Calculated properties

[Stillinger-Weber (force field)] Cd1 S4 Zn3 [P3m1]: bulk modulus K = 81 GPa
[PBE+D3] SiO2 [Ima2]: theoretical minimum direct energy gap = 5.938 eV [measured: SiO2 (P42/mnm): optical gap = 8.75 eV (single crystal, 290 K, optical absorption threshold)]
[PET-OMAD-S (machine-learned potential)] GeTaCSn [P3m1]: isotropic shear modulus μ (Hill approximation) = 26.55 GPa, E_VRH = 73.59 GPa, stiffness matrix element C11 = 125.7 GPa, stiffness matrix element C12 = 88.89 GPa, stiffness matrix element C13 = 80.15 GPa, stiffness matrix element C33 = 250.4 GPa
[PBE] Li1 Rb1 S2 [P3m1]: hole effective mass (harmonic mean over directions) = 1.456 m_e
[PBE] Ag1 Zn3 [P6̄m2], +3.6% biaxial strain parallel to (0001): lattice constant a = 2.964 Å, c-axis lattice parameter = 8.541 Å, theoretical density = 7.767 g cm⁻³, mean nearest-neighbour (NN) spacing = 2.717 Å, shortest Ag–neighbor distance in the first coordination shell = 2.776 Å, largest Ag–ligand distance in the first coordination shell = 2.964 Å
[PBEsol] Hf2 N3 Ti1 [Immm], -0.8% biaxial strain parallel to (001): theoretical bandgap energy = 0.00 eV
[SevenNet-0 (machine-learned potential)] CuTiO2 [R3m] (remark: doubtful: it relaxed to a cell whose proportions differ from the given one's by over 8%; without LO-TO splitting): maximum zone-center phonon frequency (no LO-TO splitting) = 443 1/cm
[PBEsol] SnSi3O8 [C2/m], +2% biaxial strain in the (010) plane, other dimensions held: strain-induced change in total energy = 10.61 meV per atom, average in-plane stress (σxx + σyy)/2 (tensile > 0) = 9.576 GPa
[PBE] Hf1 O6 Pb2 Ti1 [Pmm2] (remark: doubtful): hole effective mass (harmonic mean over directions) = 0.551 m_e
[SevenNet-l3i5+D3(BJ) (machine-learned potential)] LaYAl2O6 [R32], +0.5% uniaxial strain along [0001]: strain-induced change in total energy = 0.268 meV per atom, tension-positive uniaxial stress = 1.607 GPa
[PBE] Ge1 N2 O1 Si1 [Cm]: shortest O–neighbor distance in the first coordination shell = 1.646 Å, largest O–ligand distance in the first coordination shell = 1.776 Å
[PBE] Li2TiMoO6 [R3], +3% biaxial strain in the (11-20) plane: strain-induced change in total energy = 10.35 meV per atom, average in-plane stress (σxx + σyy)/2 (tensile > 0) = 5.113 GPa